At the r2SCAN+U level, BiCu2O4 (I41/a) shows a largest atom-resolved magnetic moment of 0.63 μB and a magnetic polarization J of 0.00 T.
At the DFT (r2SCAN) level, cubic Hf₂Mn (Fd3̄m, no. 227) shows a largest atom-resolved magnetic moment of 3.04 μB, a magnetic polarization J of 0.00 T, a modulus of the electron spin polarization P(EF) of 0.00 % and a ferromagnetic stabilization energy relative to the lowest competing magnetic order of -120 meV per magnetic atom.
At the DFT (r2SCAN) level, tetragonal Bi₂Mn₂O₇ (I4̄2d, no. 122) shows a largest atom-resolved magnetic moment of 2.49 μB, a magnetic polarization J of 0.00 T and a ferromagnetic stabilization energy relative to the lowest competing magnetic order of -22.1 meV per magnetic atom.
At the r2SCAN+U level, orthorhombic bismuth chromite (BiCrO₃) (Pnma, no. 62) shows a largest atom-resolved magnetic moment of 2.41 μB, a magnetic polarization J of 0.00 T and a ferromagnetic stabilization energy relative to the lowest competing magnetic order of -30 meV per magnetic atom. In experiments on BiCrO3 (C2/c), the saturation moment per atom is 0.01 μB (in a saturating field, approximate weak net moment of antiferromagnet, below 120 K). In experiments on BiCrO3 (monoclinic distorted perovskite, C2/c), the ordered moment is 2.55 μB (powder, for Cr, neutron diffraction).
At the DFT (r2SCAN) level, monoclinic GaRuO₄ (P2₁/c, no. 14) shows a largest atom-resolved magnetic moment of 1.40 μB, a magnetic polarization J of 0.00 T and a ferromagnetic stabilization energy relative to the lowest competing magnetic order of -157 meV per magnetic atom.
According to r2SCAN+U+rVV10, monoclinic sodium manganese carbonophosphate (Na₃Mn(CO₃)(PO₄)) (P2₁/m, no. 11) has a largest atom-resolved magnetic moment of 4.18 μB, a magnetic polarization J of 0.00 T and a ferromagnetic stabilization energy relative to the lowest competing magnetic order of -3 meV per magnetic atom.
According to DFT (r2SCAN), tetragonal nickel orthotitanate (Ni₂TiO₄) (P4₁22, no. 91) has a largest atom-resolved magnetic moment of 1.58 μB, a magnetic polarization J of 0.00 T and a ferromagnetic stabilization energy relative to the lowest competing magnetic order of -20 meV per magnetic atom.
At the DFT (r2SCAN) level, Sm5Ga2Bi (I4/mcm) (remark: 4f moments left out) shows a largest atom-resolved magnetic moment of 0.07 μB, a magnetic polarization J of 0.00 T and a modulus of the electron spin polarization P(EF) of 0.00 %.
According to DFT (r2SCAN), hexagonal U₂PtAl₃ (P6₃/mmc, no. 194) has a largest atom-resolved magnetic moment of 1.70 μB, a magnetic polarization J of 0.45 T, a modulus of the electron spin polarization P(EF) of 31 % and a ferromagnetic stabilization energy relative to the lowest competing magnetic order of 5 meV per magnetic atom.
According to r2SCANh, triclinic Ag₄MnIr₃(SO₄)₈ (P1̄, no. 2) (remark: the magnetic order is undecided) has a largest atom-resolved magnetic moment of 3.37 μB and a magnetic polarization J of 0.08 T.
At the DFT (r2SCAN) level, orthorhombic europium(II) metaborate (EuB₂O₄) (Pbcn, no. 60) (remark: the magnetic order is undecided) shows a largest atom-resolved magnetic moment of 6.76 μB, a magnetic polarization J of 0.96 T and a ferromagnetic stabilization energy relative to the lowest competing magnetic order of 0.0 meV per magnetic atom.
According to DFT (r2SCAN), TiCuIn (Cmcm) (remark: the magnetic order is undecided) has a largest atom-resolved magnetic moment of 0.53 μB, a magnetic polarization J of 0.00 T, a modulus of the electron spin polarization P(EF) of 0.00 % and a ferromagnetic stabilization energy relative to the lowest competing magnetic order of -2 meV per magnetic atom.